AlBiIrNaRu2Ti3 in I-4m2
functional: r²SCAN
theoretical E_gap: 0.00 eV

Ge4HfO10 in Pbcn
functional: HSE06
theoretical E_gap: 4.99 eV

SrCaFe2O5 in P212121
functional: HSE06
theoretical E_gap: 3.26 eV

ordered In0.5Ga0.25Al0.25Te in I-42m
functional: r2SCAN+rVV10
theoretical E_gap: 0.00 eV

C4N8O12SeTeY12 in P2/m
functional: r2SCANh
theoretical E_gap: 2.24 eV

InSbO4 in P2/c
functional: HSE06
theoretical E_gap: 2.94 eV

ErSnTe in P4/nmm
functional: PBEsol
remark: 4f levels left out
theoretical E_gap: 0.00 eV

chalcopyrite BeN2Si
functional: r²SCAN
theoretical E_gap: 4.21 eV

Cd2Se3Zn in Cc
functional: an optimally tuned hybrid with spin-orbit coupling
theoretical E_gap: 2.07 eV
measured: Cd2Se3Zn (alloy, P63mc): band gap 1.99 eV (295 K, photoluminescence)

Ir2BiSb5 in C2/m
functional: HSE06
theoretical E_gap: 0.22 eV

FeMg2N6Ti3 in Pmma
functional: r²SCAN
theoretical E_gap: 0.00 eV

AgNaO4ScY in P2_1/m
functional: HSE06
theoretical E_gap: 4.12 eV

N10Zr9 in C2/m, NM calculation
functional: r²SCAN
theoretical E_gap: 0.00 eV

Mo2O7Zn in P2_1/c
functional: r²SCAN
theoretical E_gap: 3.80 eV

GeLi2MgSe4 in Pmn2_1
functional: r2SCAN+rVV10
theoretical E_gap: 2.24 eV

SiTe2 in P2_1/c
functional: DD-RSH-CAM with r2SCAN's spin-orbit coupling
theoretical E_gap: 1.85 eV